{"formula": "barium ferroniobate", "sg": "Fm-3m", "case": "neutral missing Nb atom, 40-atom simulation cell", "xc": "r²SCAN", "remark": "not the ground state", "average outward displacement of the defect's nearest neighbors [angstrom]": 0.307, "largest displacement magnitude among host-lattice atoms [angstrom]": 0.307}
{"formula": "Zr5Te2S2", "sg": "C2/m", "xc": "SCAN+rVV10", "theoretical energy band gap [eV]": 0.00}
{"formula": "In3AlN2As2", "sg": "Cm", "case": "(010) surface, 9.1 Å film", "xc": "r²SCAN", "γ_surf [J/m²]": 0.33}
{"formula": "Pb3SnS4", "sg": "Pm", "case": "neutral S vacancy (site 4 of 4), 32-atom cell, from the pure elements", "xc": "optB88-vdW", "remark": "doubtful: it includes the strain energy of another functional's geometry", "formation energy E_f [eV]": 2.33}
{"formula": "barium divanadate", "sg": "C2/m", "xc": "HISS", "theoretical largest energy gap near the Fermi level [eV]": 5.829, "theoretical energy of the lowest unoccupied state relative to the highest occupied state [eV]": 5.829, "expt.": "Ba2V2O7 (P-1): band gap 3.09 eV (powder, UV-visible absorption edge)"}
{"formula": "Ti2CaO4", "sg": "Cmcm", "xc": "TASK", "DOS within ~0.4 eV of EF [states/eV per atom]": 0.397}
{"formula": "Al8Mo2Nb (100) surface", "sg": "C2/m", "case": "4.5 Å thick film", "xc": "r²SCAN", "DOS within ~0.2 eV of EF [states/eV per atom]": 0.420}
{"formula": "Cu2HgSnTe4", "sg": "I-42m", "case": "V substituting for Sn, 1 in 4", "xc": "HSE", "remark": "doubtful: the moment doesn't fit the electron count, so bands are partly filled on this k-mesh", "theoretical largest energy gap near the Fermi level [eV]": 0.491, "theoretical energy of the lowest unoccupied state relative to the highest occupied state [eV]": 0.000, "net magnetic moment of the simulation cell (spin only) [μ_B]": 1.75, "largest local spin magnetic moment μ_spin [μ_B]": 2.124}
{"formula": "CuInSn", "sg": "P4/nmm", "case": "(100) surface, 6.7 Å film", "xc": "GGA-PBEsol", "γ_surf [J/m²]": 0.72}
{"formula": "Cs2PdH4", "sg": "P42/mnm", "xc": "GGA-PBEsol", "remark": "doubtful", "direction-averaged hole mass mh (harmonic mean) [m_0]": 7.595}
{"formula": "CuNi3Co6", "sg": "Amm2", "case": "neutral missing Ni atom (next to 8 Co, 2 Cu and 2 Ni), 30-atom simulation cell", "xc": "HSE", "DOS within ~0.4 eV of EF [states/eV per atom]": 0.286, "spin polarisation in the vicinity of the Fermi level [%]": -26.33, "net magnetic moment of the simulation cell (spin only) [μ_B]": 42.03, "largest local spin magnetic moment μ_spin [μ_B]": 2.191}
{"formula": "Sr3Mg2Al4", "sg": "C2/m", "xc": "GGA-PBEsol", "mean atomic volume [Å³ per atom]": 27.4}
{"formula": "AuV2S4 (100) surface", "sg": "Imm2", "case": "4.7 Å thick film", "xc": "r²SCAN", "γ_surf [J/m²]": 0.98}
{"formula": "mercury(II) selenide", "sg": "P4_2/mnm", "xc": "TPSSh", "remark": "doubtful", "theoretical largest energy gap near the Fermi level [eV]": 0.334, "theoretical energy of the lowest unoccupied state relative to the highest occupied state [eV]": 0.334, "expt.": "HgSe (F-43m): band gap 0.0 eV (zero-gap material)"}
{"formula": "Ni14VGe", "sg": "P4/mmm", "case": "neutral Ge on the Ni site (site 4 of 5), relative to the pure elements, supercell of 32 atoms", "xc": "r2SCAN+rVV10", "remark": "doubtful: it includes the strain energy of another functional's geometry", "formation energy E_f [eV]": 0.24}
{"formula": "scheelite lutetium vanadate (101) surface", "case": "4.5 Å thick film", "xc": "GGA-PBEsol", "γ_surf [J/m²]": 0.72}
{"formula": "Ti4IrAu", "sg": "P4/mmm", "case": "(110) surface, 4.3 Å film", "xc": "mTASK", "DOS within ~0.2 eV of EF [states/eV per atom]": 1.076}
{"formula": "LiCa5", "sg": "P-1", "xc": "HSE", "theoretical energy band gap [eV]": 0.00}
{"formula": "CaAl2Si2-type BaMg2As2", "sg": "P-3m1", "case": "(11-20) surface, 11.2 Å film", "xc": "HSE", "IP [eV]": 4.33}
{"formula": "Sc3MoN4", "sg": "P2/c", "case": "S substituting for N (next to 1 Mo and 5 Sc), 1 in 16", "xc": "HSE03", "DOS within ~0.4 eV of EF [states/eV per atom]": 0.138}
{"formula": "ThTlTe2Br", "sg": "P21/m", "case": "(100) surface, 9.1 Å film", "xc": "HSE", "theoretical energy band gap [eV]": 1.95}
{"formula": "In6P2As3Sb", "sg": "P1", "case": "neutral missing P atom (site 2 of 2), relative to the pure elements, supercell of 24 atoms", "xc": "HSE", "remark": "doubtful: it includes the strain energy of another functional's geometry", "formation energy E_f [eV]": 2.52}
{"formula": "L12-ordered Pt3Co", "case": "Cr-for-Co substitution, substitution level 1/8", "xc": "r²SCAN", "DOS within ~0.4 eV of EF [states/eV per atom]": 0.807, "spin polarisation in the vicinity of the Fermi level [%]": -8.95, "largest local spin magnetic moment μ_spin [μ_B]": 3.083}
{"formula": "double perovskite La2MgGeO6", "case": "In-for-Ge substitution, substitution level 1/4", "xc": "GGA-PBEsol", "net magnetic moment of the simulation cell (spin only) [μ_B]": 1, "largest local spin magnetic moment μ_spin [μ_B]": 0.058}
{"formula": "3R-silver aluminium oxide", "case": "P-for-O substitution, substitution level 1/26", "xc": "PBE0", "remark": "doubtful: the run may have ended in a false, metastable or unconverged electronic or spin state", "theoretical largest energy gap near the Fermi level [eV]": 1.292, "theoretical energy of the lowest unoccupied state relative to the highest occupied state [eV]": 0.000, "expt.": "undoped AgAlO2 (R-3m): optical gap 3.6 eV (powder, diffuse reflectance)"}
{"formula": "PbReF6", "sg": "R-3", "case": "neutral Re interstitial, 32-atom cell", "xc": "BEEF-vdW", "net magnetic moment of the simulation cell (spin only) [μ_B]": 9, "largest local spin magnetic moment μ_spin [μ_B]": 2.441}
{"formula": "Al4MgLi3", "sg": "P-4m2", "case": "neutral Al on the Li site (next to 8 Al, 2 Li and 2 Mg), 32-atom simulation cell", "xc": "r²SCAN", "remark": "doubtful", "DOS within ~0.4 eV of EF [states/eV per atom]": 0.336}
{"formula": "Ga3InP2As2 (010) surface", "sg": "Cm", "case": "10.0 Å thick film", "xc": "HSE06@PBE", "theoretical energy band gap [eV]": 1.53}
{"formula": "Mg3ZnTe4", "sg": "Cm", "xc": "LDA", "CBM effective mass [m_0]": 0.14}
{"formula": "CuPdYLa (110) surface", "sg": "F-43m", "case": "5.0 Å thick film", "xc": "r²SCAN", "work function [eV]": 2.67}
{"formula": "Al2In2NAs3", "sg": "Amm2", "case": "neutral Al on the As site (site 1 of 2), 32-atom simulation cell", "xc": "GGA-PBEsol", "DOS within ~0.4 eV of EF [states/eV per atom]": 0.187}
{"formula": "calcium iridate", "sg": "P6_322", "case": "vanadium-for-Ir substitution, substitution level 1/6", "xc": "GGA-PBEsol", "substitution energy [eV]": -5.68}